formula & symmetry & case & theory & remark & result & experiment \\
\hline
In$_2$GaAlSb$_4$ & #25 & - & DFT (LDA) & - & calculated HOMO-LUMO energy gap ΔE$_{HL}$ 0.028 eV & - \\
ZnSe & - & - & DFT (LDA) & - & calculated bandgap 0.91 eV & band gap 2.58 eV (298 K) \\
BaPbTiSnO6 & Pm & - & LAK & - & directionally averaged hole effective mass (harmonic mean) 1.488 mₑ; alloy formation enthalpy from the Pmm2 parent compounds BaPbTi$_2$O$_6$ and BaPbSn$_2$O$_6$ 2.099 meV atom⁻¹ & - \\
rutile GeO$_2$(1 1 0) surface & - & d$_{slab}$ = 6.3 Å & HSE06@PBE & - & VBM depth below vacuum 9.47 eV & - \\
Hf$_3$ZrN$_4$Cl$_4$ & #8 & atomically thin sheet, 1-layer & PBE+D3(BJ) & - & calculated minimum direct energy gap 2.417 eV & - \\
face-centered cubic Ru(1 1 0) surface & - & d$_{slab}$ = 9.3 Å & optB86b-vdW & doubtful: it includes the strain energy of another functional's geometry & E$_{surf}$ 3.34 J m-2 & - \\
NaLiNb2O6 & R3 & - & DFT-PBE & - & mean atomic volume 11.7 A^3/atom & - \\
W$_3$GeSi$_5$ & #8 & - & DFT-PBEsol & - & D(E) averaged from about 0.4 eV below to about 0.4 eV above E$_F$ 0.152 states/eV per atom & - \\
AlAs & - & - & PET-OMAD-S (machine-learned potential) & - & aggregate compressional wave velocity V$_P$ 5.611 km/s; aggregate shear-wave velocity V$_S$ 3.147 km/s; Debye temperature (elastic) 367.2 K & longitudinal speed of sound 5.7 km/s (approximate, derived from GaAs/AlAs superlattice line frequencies with elastic model, along growth axis, Raman folded acoustic phonons), Debye temperature 417 K (sphalerite) \\
Al4P3As & R3m & neutral P vacancy (site 1 of 3), 32-atom cell, from the pure elements & DFT-PBE & - & defect formation energy 4.03 eV & - \\
RbTiPBr$_2$(11$\bar{2}$0) surface & #187 & d$_{slab}$ = 8.4 Å & DFT (r2SCAN) & - & VBM depth below vacuum 4.46 eV & - \\
Mg$_2$PCl & #187 & - & DFT-PBE & doubtful: it includes the strain energy of another functional's geometry & ΔH$_f$ -0.96 eV/atom & - \\
NaCrSe$_2$(11$\bar{2}$0) surface & #166 & d$_{slab}$ = 7.6 Å & DFT-PBE & - & average nearest-neighbor distance 2.574 Å; film thickness t from the outermost nuclear positions 5.829 Å; separation of the closest pair of atoms 2.418 Å & - \\
TaNb$_3$N$_4$ & #5 & - & DFT-PBE & - & mean atomic volume 10.9 A^3/atom & - \\
NiFe & #166 & - & WC & - & calculated bandgap 0.00 eV & - \\
CoFe & #123 & neutral $\mathrm{Fe_{Co}}$ center, in-plane strain: -3.6% biaxial, plane: (001), cell size: 32 atoms, μ_Co at the Co-rich limit & PET-OMat-S (machine-learned potential) & - & defect formation energy 0.13 eV & - \\
A15 Nb3Pb & Pm-3n & Al substituting for Pb, 1 in 8 & DFT-PBEsol & - & D(E) averaged from about 0.4 eV below to about 0.4 eV above E$_F$ 1.148 states/eV per atom & - \\
GaAl$_2$Sb$_3$(11$\bar{2}$0) surface & #156 & d$_{slab}$ = 6.5 Å & hybrid DFT (HSE06) & - & VBM depth below vacuum 5.21 eV & - \\
Fe$_2$CoAg & #47 & - & DFT-PBEsol & - & D(E) averaged from about 0.2 eV below to about 0.2 eV above E$_F$ 0.775 states/eV per atom; Fermi-surface average of v$_F$ 2.987 10⁵ m/s; spin polarization ratio near the Fermi energy -58.94 %; largest atomic spin magnetic moment 2.693 μ_B & - \\
Sr$_4$Te$_3$S & #221 & - & r2SCAN0 & doubtful: it includes the strain energy of another functional's geometry & alloy formation enthalpy from the Fm$\bar{3}$m parent compounds SrTe and SrS 72.32 meV atom⁻¹ & - \\
CdPSe3 & R-3 & - & PBE0@PBE & - & calculated bandgap 2.71 eV & band gap 2.29 eV \\
MoW$_2$S$_6$ & #8 & - & DFT (LDA) & - & calculated bandgap 0.80 eV & - \\
Al$_3$Ni(1 1 1) surface & #221 & d$_{slab}$ = 11.1 Å & EAM (force field) & - & E$_{surf}$ 1.26 J m-2 & - \\
Pb$_2$CGe & #115 & $\mathrm{P_{Ge}}$ center, 12.5% P substitution & DFT-PBEsol & - & lattice parameter a 4.049 Å; c 5.997 Å; average distance from the impurity site to the 4 nearest atoms 2.656 Å; ΔV$_{atom}$/V$_{atom}$ -0.572 % & - \\
TiO$_2$-II(1 0 0) surface & #60 & d$_{slab}$ = 9.1 Å & DFT (r2SCAN) & - & VBM depth below vacuum 8.11 eV & TiO2 (phase not stated): ionisation energy 7.3 eV \\
Al$_2$AsSb & #156 & - & MACE-MPA-0+D3(BJ) (machine-learned potential) & - & ΔH$_f$ -0.22 eV/atom & - \\
GaP(1 1 0) surface & - & d$_{slab}$ = 13.5 Å & DFT (r2SCAN) & - & calculated minimum direct energy gap 2.002 eV & bulk GaP (zincblende, F-43m): smallest direct gap 2.78 eV (300 K, at zone centre) \\
Au$_3$Ag & #12 & neutral $\mathrm{O_{i}}$ center, Au-rich limit, 36-atom supercell & SevenNet-0 (machine-learned potential) & - & defect formation energy 0.84 eV & - \\
InAs & Pa-3 & (001) surface, 7.4 Å film & DFT-PBE & doubtful: the cells may differ in a second way, such as a distortion that only some of them made, so their differences needn't come from the stated change & calculated minimum direct energy gap 1.108 eV & bulk InAs (F-43m): band gap 0.35 eV (298 K) \\
Cd$_5$HgZn$_2$Se$_8$ & #156 & $\mathrm{Sb_{Cd}}$ center (site 5 of 5), 20% Sb substitution & DFT-PBE & - & average distance from the impurity site to the 4 nearest atoms 2.944 Å; ΔV$_{atom}$/V$_{atom}$ 0.772 % & - \\
CdHgS2 & Pca21 & (100) surface, 3.6 Å film & r2SCAN+D3(BJ) & doubtful: it includes the strain energy of another functional's geometry & E$_{surf}$ 0.35 J m-2 & - \\
SiO$_2$(1 1 0) surface & #20 & d$_{slab}$ = 4.3 Å & rev-vdW-DF2 & - & VBM depth below vacuum 8.50 eV & SiO2 (amorphous): ionisation energy 9.4 eV \\